Computed values

formula & symmetry & functional & remark & formation energy [eV per atom] & observed \\
\hline
MgCdIn$_{4}$O$_{8}$ & F$\bar{4}$3m & DFT (PBEsol) & - & -1.71 & - \\
Y$_{2}$Sc$_{2}$CSb$_{2}$ & I4/mmm & PET-OMAD-S (machine-learned potential) & - & -1.03 & - \\
BaCdO$_{2}$ & R$\bar{3}$m & DFT (LDA) & - & -1.94 & - \\
Hf$_{2}$GeN & P6$_{3}$/mmc & WC & - & -1.37 & - \\
Pt$_{3}$Al & Pm$\bar{3}$m & hybrid DFT (HSE06) & - & -0.84 & Pt3Al (P4/mbm): formation enthalpy = -280 kJ/mol, or -0.7255 eV/atom (quoted from the de Boer 1988 and Pretorius 1991 compilations) \\
InAlPSb & P$\bar{4}$m2 & PET-OMAD-S (machine-learned potential) & - & -0.18 & - \\
YSc3Cu4 & P4/mmm & MS-B86bl & doubtful: it includes the strain energy of another functional's geometry & -0.27 & - \\
VSn$_{2}$Se$_{4}$Te$_{2}$ & C2/m & DFT (LDA) & not the ground state; doubtful: it includes the strain energy of another functional's geometry & -0.29 & - \\
BeCu$_{2}$GeSe$_{4}$ & I$\bar{4}$2m & DFT (r2SCAN) & - & -0.43 & - \\
Li$_{5}$AgH$_{4}$At$_{2}$ & C222 & DFT (r2SCAN) & - & -0.54 & - \\
ZnAlPS & R3m & DFT (PBEsol) & - & -0.71 & - \\
Ti2FeH2 & I4/mmm & DFT (PBEsol) & - & -0.50 & - \\
Sc$_{2}$O$_{2}$S (scandium oxysulphide) & Immm & MACE-MPA-0 (machine-learned potential) & - & -3.12 & Sc2O2S (hexagonal, P63/mmc): formation enthalpy = -1828 kJ/mol, or -3.789 eV/atom (298 K) \\
CuAl$_{7}$ & Cmmm & hybrid DFT (HSE06) & - & -0.01 & - \\
Al$_{4}$TeSe$_{2}$S & Pm & rev-vdW-DF2 & doubtful: it includes the strain energy of another functional's geometry & -0.69 & - \\
CdLa$_{3}$O & Pm$\bar{3}$m & DFT (r2SCAN) & - & -1.42 & - \\